Calculations on Ag2CdSiSe4 in I-4 with HSE06 yield a calculated band gap of 1.74 eV. Calculations on Ba2O in R-3m (spin-unpolarized) with HSE06 yield a calculated band gap of 0.00 eV. With r2SCAN, we obtain for LaFeSi in P4/nmm a calculated band gap of 0.00 eV. Calculations on VBO4 in I-4 with HSE06 yield a calculated band gap of 4.55 eV. With HSE06, we obtain for EuSnI4 in P2/c a calculated band gap of 2.69 eV. With HSE06, we obtain for SrLaCuS3 in Pnma a calculated band gap of 2.03 eV. In experiments on SrLaCuS3 (alloy, Pnma), the band gap is 1.86 eV (diffuse reflectance). With HSE06, we obtain for ordered Sc2Te0.5S2.5 in C2/m a calculated band gap of 0.52 eV. With HSE06, we obtain for Ac2Ge2Te in R-3m a calculated band gap of 0.00 eV. Calculations on MgHfN2 in I41/amd with HSE06 yield a calculated band gap of 1.78 eV. With HSE06, we obtain for Ga2Ge2O7 in P21/c a calculated band gap of 4.52 eV. Calculations on Sc4Bi3Se in Cmmm with r²SCAN+rVV10 yield a calculated band gap of 0.00 eV. With HSE06, we obtain for Mg2Ge2AsP3 in C2 a calculated band gap of 2.03 eV. Calculations on NdTaO4 in P21/c with HSE06 (remark: 4f levels left out) yield a calculated band gap of 5.25 eV. Calculations on CaOsSi2 in P21/m with r2SCAN yield a calculated band gap of 0.00 eV. Calculations on Tl2BaTe2 in R-3m with G0W0 with spin-orbit coupling yield a calculated band gap of 1.99 eV. Calculations on SnTe in Pnma with HSE06 yield a calculated band gap of 0.47 eV. Experimentally, SnTe (rock-salt, Fm-3m) has a band gap of 0.3 eV (0 K, direct).